Crystal; Symmetry; Case; Method; Remark; Result; measured
GaAlN2; P3m1; +1.5% biaxial strain in the (0001) plane; DFT-PBEsol; -; m_e* 0.23 mₑ; -
Cs4Mn3NiF12; R-3m; -; PBE+U; -; cell volume per atom 18 Å^3/atom; -
HfNb2CN2; P3m1; (0001) plane strained biaxially by -1.5%; SevenNet-0 (machine-learned potential); -; "strain energy 5.236 meV per atom; avg. in-plane stress (+ = tension) -4.869 GPa"; -
HfPtS4; P2/m; (100) plane strained biaxially by -1.5%; CHGNet 0.3.0+D3(BJ) (machine-learned potential); doubtful: it relaxed to a cell whose proportions differ from the given one's by over 8%; cell volume per atom 19 Å^3/atom; -
WC-type NbN; P-6m2; pressurized to 5 GPa; DFT-PBEsol; -; density of states within about 0.2 eV of the Fermi energy 0.117 states/eV per atom; -
In3Ag5O4; C2/m; pressurized to 4 GPa; DFT-PBE; -; calculated energy gap 0.0 eV; -
Sn2S2SeTe; P3m1; P3m1-type order, 20% pairs of dissimilar atoms; PBE+D3(BJ); -; cell volume per atom 25 Å^3/atom; -
Sn5C4Ge; R3m; pressurized to 5 GPa; DFT (LDA); -; density of states within about 0.2 eV of the Fermi energy 0.129 states/eV per atom; -
W3Re; P4/mmm; -; DFT-PBEsol; -; wavenumber of the lowest-lying optical phonon at the Brillouin zone centre (negative if imaginary) 100.3 cm-1; -
In3GaSe3S; -; free-standing 2D crystal, under an in-plane biaxial strain of -1.5%; DFT (LDA); doubtful; ionisation energy 6.2 eV; -
La6Mn4Pd13; Im-3m; -; DFT-PBE; -; cell volume per atom 21 Å^3/atom; -
Li2TaNbO6; C2; uniaxial strain ε = +1% along [010]; DFT-PBEsol; -; "cell parameter a 5.021 Å; b 9.691 Å; lattice parameter c 5.043 Å; ρ_calc 5.307 g cm⁻³; mean nearest-neighbour distance 1.976 Å; shortest center-to-vertex distance in the Nb coordination polyhedron 1.945 Å"; -
HfWCN; R3m; at 10 GPa; DFT-PBE; -; volume change -3.089 %; -
PbGe2Si7; R3m; -; DFT-PBEsol; -; "ρ_calc 4.126 g cm⁻³; mean nearest-neighbour distance 2.391 Å; cell parameter a 3.955 Å; lattice parameter c 48.95 Å; mean distance d_avg of the 4 nearest atoms from the Pb site 2.584 Å"; -
ScInN2; C2/c; -; DFT-PBE; -; m_e* 0.19 mₑ; -
GaB3N3P; P-6m2; at the lattice parameters of AlB3N3P; DFT-PBE; -; calculated energy gap 0.0 eV; -
ilmenite-type MgGeO3; -; -; DFT-PBE; -; cell volume per atom 10 Å^3/atom; volume = 9.67 Å³/atom (diffraction)
HfTiO4; P21/m; -; HSE03; -; calculated lowest direct band-gap energy E_dir 4.258 eV; -
Fe3C; Pnma; (100) plane strained biaxially by -0.75%; DFT-PBEsol; -; net magnetization 1.3 μ_B/atom; unstrained Fe3C (cementite, Pnma): saturation moment per atom = 1.2 μB (291 K, average per Fe atom at 18 C)
SnSi3; P-4m2; -; GW (G0W0 from LDA); -; calculated energy gap 0.6 eV; -
BaCa3O4; C2/m; -; MACE-MPA-0 (machine-learned potential); -; K_0 82 GPa; -
PbZnSeTe; R3m; -; DFT-PBE; -; m_e* 0.45 mₑ; -
SnS2; -; free-standing 2D crystal; DFT-PBE; -; calculated energy gap 1.6 eV; -
VMn4Al8; I4/mmm; -; DFT-PBE; -; enthalpy of formation -0.2 eV/atom; -
hcp Ag; P63/mmc; -; DFT-PBEsol; -; wavenumber of the lowest-lying optical phonon at the Brillouin zone centre (negative if imaginary) 72.39 cm-1; -
In5BN6; Cm; -; SevenNet-l3i5 (machine-learned potential); -; enthalpy of formation 0.0 eV/atom; -
Al5P4As; Cm; -; DFT-r2SCAN; -; hole conductivity effective mass (directional harmonic mean) 0.384 mₑ; -
Ti3NiSi4; Pm; -; DFT-PBEsol; -; density of states within about 0.2 eV of the Fermi energy 0.489 states/eV per atom; -
NbW2CN2; C2; +2.25% shear deformation between [100] and [010]; DFT-PBE; -; calculated energy gap 0.0 eV; -
FeNiB; Amm2; uniaxial strain ε = +1% along [001]; DFT-PBE; -; cell volume per atom 9 Å^3/atom; -
Sr3CdFe2O6; C2/m; (100) biaxial strain, ε_∥ = +1.6%, ε_⊥ = 0; PET-OMat-S (machine-learned potential); -; "strain energy 5.874 meV per atom; avg. in-plane stress (+ = tension) 3.868 GPa"; -
Cd2ZnSeTe2; Imm2; (100) plane strained biaxially by +3%; DFT-PBEsol; -; "strain energy 12.76 meV per atom; avg. in-plane stress (+ = tension) 2.329 GPa"; -